Q: What does HSE06 give for MnSnS<sub>4</sub> (P2/m) (alternating spin-up and spin-down (010) planes)?
A: The total magnetic moment per atom is 0.00 μB per atom.

Q: What does HSE06 give for MnB (Cmcm) (+2% biaxial strain in the (001) plane)?
A: The total magnetic moment per atom is 1.31 μB per atom.
In the lab, unstrained MnB (Cmcm) shows a saturation moment per atom of 0.77 μB (10 K, vibrating-sample magnetometry).

Task: estimate the PBEsol result for Co<sub>5</sub>PdCu<sub>2</sub> (R3m).
Answer: total magnetic moment per atom 1.05 μB per atom

Q: What does HSE06 give for vanadium monoxide (I-4m2)?
A: The total magnetic moment per atom is 0.00 μB per atom.

Q: What does PBEsol give for Li2PbCrO4 (I-42m)?
A: The total magnetic moment per atom is 0.25 μB per atom.

Q: What does rSCAN give for VNiSi (P-62m) (remark: not the ground state)?
A: The total magnetic moment per atom is 0.51 μB per atom.

Q: What does LDA give for Mn2CdGa (P4/mmm)?
A: The total magnetic moment per atom is 1.29 μB per atom.

Q: What does mBEEF give for MoCo<sub>4</sub>Ga<sub>3</sub> (I4/mmm)?
A: The total magnetic moment per atom is 0.42 μB per atom.

Q: What does PBEsol give for RuFeZn<sub>4</sub> (Pmmm)?
A: The total magnetic moment per atom is 0.33 μB per atom.

Task: estimate the LDA result for Sr<sub>8</sub>Ir<sub>4</sub>Fe<sub>3</sub>Co (R3m) (using the Sr<sub>8</sub>Ir<sub>4</sub>CoPt<sub>3</sub> cell parameters).
Answer: total magnetic moment per atom 0.58 μB per atom

Q: What does PBE0 give for sodium ferrate (Cmcm)?
A: The total magnetic moment per atom is 0.29 μB per atom.

Q: What does PBEsol give for Rb3NiO2 (P42/mnm) (+2.25% uniaxial strain along [110])?
A: The total magnetic moment per atom is 0.17 μB per atom.

Task: estimate the r2SCAN+SOC result for Co4PtNi (P-6m2).
Answer: total magnetic moment per atom 1.40 μB per atom

Q: What does HSE06+D3(BJ) give for ZrVS<sub>2</sub>Se<sub>2</sub> (P-6m2) (using the MoVS<sub>2</sub>Se<sub>2</sub> cell parameters)?
A: The total magnetic moment per atom is 0.16 μB per atom.

Q: What does HISS give for Co4Pd5PtNi2 (P1) (P1 order with 40% unlike pairs) (remark: doubtful: the cells may be in different spin or electronic states, so their differences needn't come from the stated change)?
A: The total magnetic moment per atom is 1.05 μB per atom.

Q: What does PBEsol give for DyAgCu4 (F-43m) (on the lattice of UAgCu4)?
A: The total magnetic moment per atom is 0.81 μB per atom.
In experiments on unstrained DyAgCu4 (AuBe5 type, F-43m), the saturation moment per atom is 1.47 μB (polycrystal, 4.2 K, extrapolated to infinite field, Faraday magnetization).